DFT results

We ran r²SCAN on barium sulfate (BaSO4) [Pnma, No. 62] and found that its cohesive energy (E_c) is 5.15 eV/atom. In the lab, it shows a cohesive energy of 2929 kJ/mol (298 K, standard enthalpy of atomisation).

When W [Im-3m] is calculated with GGA-PBEsol, the lattice parameter a is 3.154 Å. Experimentally, it has a = 3.16 Å (powder, Debye-Scherrer X-ray diffraction).

We ran OFR2 on Ge3Mo5 [P63/mcm, No. 193] and found that its formation enthalpy is 0.00 eV/atom.

When wurtz-stannite CdGeLi2S4 is calculated with vdW-DF3-opt2, the lattice parameter a is 7.767 Å, the b is 6.800 Å and the lattice constant c is 6.395 Å. Measurements on CdGeLi2S4 (Pmn21) find a = 7.737, b = 6.85, c = 6.369 Å (single crystal, 295 K, single-crystal X-ray diffraction, on the paper's own axes).